DFT results

## InGa3Sb4Se4 (Cm)
rVV10 results
mean electron mass: 0.26 electron masses

## NbIr2 (I41/amd)
HSE06 results
volume: 15.7 Å³ per atom

## HfO6Pb2Ti (Imm2), at 12 GPa
HSE06 results
calculated smallest direct gap: 3.021 eV

## B2 CoFe
LAK results
net moment: 2.41 μB per atom
experiment: saturation moment per atom 2.5 μB (0 K)

## BaGe2Te3 (P-3m1)
rVV10+SOC results
calculated band gap: 0.95 eV

## Ga4Li5 (P-3m1)
r²SCAN results
resistivity from phonons at 300 K (in the basal plane): 12.55 μΩ cm
resistivity from phonons at 300 K (along c): 12.01 μΩ cm
electron-phonon coupling constant λ: 0.268
electrons' mean free path at 300 K: 17.71 nm

## CeSnO4 (P4/mmm), -4.5% biaxial strain in the (001) plane, other dimensions held
rVV10+U+SOC results
remark: without LO-TO splitting
top optical phonon: 638 cm⁻¹

## chalcopyrite AgSe2Tl, -0.75% biaxial strain in the (100) plane
PBEsol results
volume: 28.3 Å³ per atom
experiment: unstrained AgSe2Tl (P-31m): volume 28.01 Å³/atom (diffraction)

## Ge7S5SeTe (R3m)
PBEsol results
remark: doubtful: the gap is so narrow that the bands may be inverted
mean electron mass: 0.13 electron masses

## N4Zr3 (R-3m)
HSE06 results
calculated band gap: 1.93 eV
experiment: N4Zr3 (phase not stated): band gap 2.2 eV (approximate value)

## NbPt2 (Immm), -0.8% biaxial strain in the (001) plane
PBEsol results
volume: 15.4 Å³ per atom
experiment: unstrained NbPt2 (Immm): volume 15.60 Å³/atom (diffraction)

## GeO4Zr (I4_1/amd)
LDA results
remark: doubtful: it includes the strain energy of another functional's geometry
energy of formation: -2.95 eV per atom